When TaP (tantalum phosphide) [I4_1md, tetragonal] is calculated with PBEsol, the Voigt–Reuss–Hill shear modulus is 124.2 GPa, the Young's modulus E in the Hill approximation is 313.5 GPa, the elastic modulus C11 is 373.5 GPa, the elastic modulus C12 is 181.3 GPa, the elastic modulus C13 is 145.5 GPa and the elastic modulus C33 is 306.1 GPa.
When ordered Ca0.5Sr0.5SnO3 [P4/mmm, tetragonal] is calculated with MACE-MPA-0 (machine-learned potential), the Voigt–Reuss–Hill shear modulus is 82.60 GPa, the Young's modulus E in the Hill approximation is 208.4 GPa, the elastic modulus C11 is 279.7 GPa, the elastic modulus C12 is 79.65 GPa, the elastic modulus C13 is 77.45 GPa and the elastic modulus C33 is 282.8 GPa.
When intermetallic KMgBi [P4/nmm, tetragonal] is calculated with PBEsol, the Voigt–Reuss–Hill shear modulus is 13.52 GPa, the Young's modulus E in the Hill approximation is 33.59 GPa, the elastic modulus C11 is 50.41 GPa, the elastic modulus C12 is 7.02 GPa and the elastic modulus C13 is 12.42 GPa.
We ran MACE-MPA-0 (machine-learned potential) on PbCsClI2 [P4/mmm, tetragonal] and found that its Voigt–Reuss–Hill shear modulus is 7.02 GPa, its Young's modulus E in the Hill approximation is 18.56 GPa, its elastic modulus C11 is 37.98 GPa, its elastic modulus C12 is 4.28 GPa, its elastic modulus C13 is 7.19 GPa and its elastic modulus C33 is 42.88 GPa.
When HfZrTiN3 [P3m1] is calculated with PET-OMat-S (machine-learned potential), the Voigt–Reuss–Hill shear modulus is 143.6 GPa, the Young's modulus E in the Hill approximation is 360.1 GPa, the elastic modulus C11 is 420.9 GPa, the elastic modulus C12 is 138.8 GPa, the elastic modulus C13 is 167.5 GPa and the elastic modulus C33 is 404.4 GPa.
When ordered In0.5Ga0.25Al0.25As [P-4m2, tetragonal] is calculated with r²SCAN, the Voigt–Reuss–Hill shear modulus is 36.55 GPa, the Young's modulus E in the Hill approximation is 92.60 GPa, the elastic modulus C11 is 121.2 GPa, the elastic modulus C12 is 26.76 GPa and the elastic modulus C13 is 49.97 GPa.
We ran PET-OMat-S (machine-learned potential) on ScTaFe4 [P63mc] and found that its Voigt–Reuss–Hill shear modulus is 64.46 GPa, its Young's modulus E in the Hill approximation is 159.1 GPa, its elastic modulus C11 is 185.6 GPa, its elastic modulus C12 is 50.11 GPa, its elastic modulus C13 is 52.63 GPa and its elastic modulus C33 is 219.6 GPa.
When intermetallic MnFe2PdNi8 [P4mm, tetragonal] is calculated with PET-OMat-S (machine-learned potential), the Voigt–Reuss–Hill shear modulus is 89.23 GPa, the Young's modulus E in the Hill approximation is 221.6 GPa, the elastic modulus C11 is 214.4 GPa, the elastic modulus C12 is 105.4 GPa, the elastic modulus C13 is 109.2 GPa and the elastic modulus C33 is 211.8 GPa.
We ran LDA on CuAu-I ordered In0.5Ga0.5As (remark: doubtful) and found that its Voigt–Reuss–Hill shear modulus is 33.14 GPa, its Young's modulus E in the Hill approximation is 85.04 GPa, its ν_VRH is 0.283, its estimated Vickers hardness (empirical correlation) is 5.003 GPa, its polycrystalline longitudinal sound velocity is 4.429 km/s and its aggregate shear-wave velocity V_S is 2.436 km/s.
We ran EAM (force field) on intermetallic Co2Ni2Ag [R-3m, rhombohedral] and found that its Voigt–Reuss–Hill shear modulus is 53.65 GPa, its Young's modulus E in the Hill approximation is 143.2 GPa, its elastic modulus C11 is 227.8 GPa, its elastic modulus C12 is 105.3 GPa, its elastic modulus C13 is 93.42 GPa and its elastic modulus C33 is 256.2 GPa.
We ran MACE-MPA-0 (machine-learned potential) on PtPdNi2Ge4 (platinum palladium nickel germanide) [Pm, monoclinic] and found that its Voigt–Reuss–Hill shear modulus is 45.55 GPa and its Young's modulus E in the Hill approximation is 121.8 GPa.
When ReTcB4 [C2/m] is calculated with MACE-MPA-0 (machine-learned potential), the Voigt–Reuss–Hill shear modulus is 213.2 GPa and the Young's modulus E in the Hill approximation is 515.9 GPa.
When Ti2CsCP [P4mm, tetragonal] is calculated with PET-MAD-S 1.6 (machine-learned potential), the Voigt–Reuss–Hill shear modulus is 9.99 GPa, the Young's modulus E in the Hill approximation is 27.90 GPa, the elastic modulus C11 is 101.2 GPa, the elastic modulus C12 is 55.76 GPa, the elastic modulus C13 is 13.36 GPa and the elastic modulus C33 is 64.69 GPa.
We ran PET-OMat-S (machine-learned potential) on intermetallic TiWMoAl [F-43m, cubic] and found that its Voigt–Reuss–Hill shear modulus is 49.60 GPa, its Young's modulus E in the Hill approximation is 136.9 GPa, its elastic modulus C11 is 213.6 GPa, its elastic modulus C12 is 177.7 GPa, its elastic modulus C44 is 94.94 GPa and its ν_VRH is 0.380.
We ran PBE on Ga2AlP2N [P3m1] (remark: doubtful) and found that its Voigt–Reuss–Hill shear modulus is 46.03 GPa, its Young's modulus E in the Hill approximation is 119.0 GPa, its elastic modulus C11 is 150.8 GPa, its elastic modulus C12 is 78.17 GPa, its elastic modulus C13 is 46.77 GPa and its elastic modulus C33 is 217.3 GPa.
When Mg2CuZnO4 [P4mm] is calculated with MACE-MPA-0 (machine-learned potential), the Voigt–Reuss–Hill shear modulus is 63.91 GPa, the Young's modulus E in the Hill approximation is 169.2 GPa, the elastic modulus C11 is 290.2 GPa, the elastic modulus C12 is 83.07 GPa, the elastic modulus C13 is 137.9 GPa and the elastic modulus C33 is 170.5 GPa.
When GaSb (F-43m) is measured, the shear modulus is 34.2 GPa (isotropic average of measured elastic constants), the Young's modulus is 76 GPa (cubic, 298 K), the C11 is 88.3 GPa (zincblende, 300 K), the C12 is 40.23 GPa (single crystal, 300 K), the C44 is 43.2 GPa (cubic) and the Knoop hardness is 448 kgf/mm² (single crystal). We ran PBE on zinc-blende gallium antimonide [F-43m, cubic] and found that its Voigt–Reuss–Hill shear modulus is 28.75 GPa, its Young's modulus E in the Hill approximation is 71.02 GPa, its elastic modulus C11 is 71.90 GPa, its elastic modulus C12 is 31.14 GPa, its elastic modulus C44 is 36.19 GPa and its estimated Vickers hardness (empirical correlation) is 4.341 GPa.
We ran PET-MAD-S 1.6 (machine-learned potential) on Hg2MgSeTe2 [P3m1, trigonal] (fixed MgCd2SeTe2 cell) and found that its Voigt–Reuss–Hill shear modulus is 12.18 GPa, its Young's modulus E in the Hill approximation is 33.33 GPa, its elastic modulus C11 is 62.72 GPa, its elastic modulus C12 is 32.93 GPa, its elastic modulus C13 is 29.64 GPa and its elastic modulus C33 is 68.94 GPa.
We ran PET-OMat-S (machine-learned potential) on FeMg3S8 (iron magnesium sulfide) [R-3, rhombohedral] and found that its Voigt–Reuss–Hill shear modulus is 45.87 GPa, its Young's modulus E in the Hill approximation is 115.2 GPa, its elastic modulus C11 is 138.3 GPa, its elastic modulus C12 is 50.45 GPa, its elastic modulus C13 is 49.14 GPa and its elastic modulus C33 is 135.7 GPa.
We ran r²SCAN on Mg2SnSiO6 [R3] and found that its Voigt–Reuss–Hill shear modulus is 103.0 GPa, its Young's modulus E in the Hill approximation is 258.6 GPa, its elastic modulus C11 is 374.0 GPa, its elastic modulus C12 is 142.8 GPa and its elastic modulus C13 is 76.98 GPa.
When wurtzite magnesium sulfide is calculated with PBEsol, the Voigt–Reuss–Hill shear modulus is 17.66 GPa, the Young's modulus E in the Hill approximation is 48.10 GPa, the elastic modulus C11 is 84.75 GPa, the elastic modulus C12 is 50.35 GPa and the elastic modulus C13 is 44.19 GPa.
In the lab, Si (Fd-3m) shows a shear modulus of 68.1 GPa (treated as isotropic solid), a Young's modulus of 160 GPa (300 K, nominal value), a C11 of 165 GPa (cubic, single crystal, 298 K), a C12 of 63.9 GPa (diamond, 300 K) and a C44 of 79.57 GPa (diamond, 293 K). When diamond cubic silicon is calculated with rSCAN, the Voigt–Reuss–Hill shear modulus is 69.72 GPa, the Young's modulus E in the Hill approximation is 168.8 GPa, the elastic modulus C11 is 169.1 GPa, the elastic modulus C12 is 61.30 GPa and the elastic modulus C44 is 82.81 GPa.
When ordered In0.25Ga0.5Al0.25Sb [Pmm2, orthorhombic] is calculated with SevenNet-0 (machine-learned potential), the Voigt–Reuss–Hill shear modulus is 14.60 GPa, the Young's modulus E in the Hill approximation is 39.19 GPa, the ν_VRH is 0.342, the estimated Vickers hardness (empirical correlation) is 2.205 GPa, the polycrystalline longitudinal sound velocity is 3.477 km/s and the aggregate shear-wave velocity V_S is 1.704 km/s.
When YPaO4 (yttrium protactinium oxide) [I4_1/amd, tetragonal] is calculated with MACE-MPA-0+D3(BJ) (machine-learned potential), the Voigt–Reuss–Hill shear modulus is 75.69 GPa, the Young's modulus E in the Hill approximation is 202.1 GPa, the elastic modulus C11 is 388.9 GPa, the elastic modulus C12 is 100.5 GPa, the elastic modulus C13 is 110.0 GPa and the elastic modulus C33 is 423.0 GPa.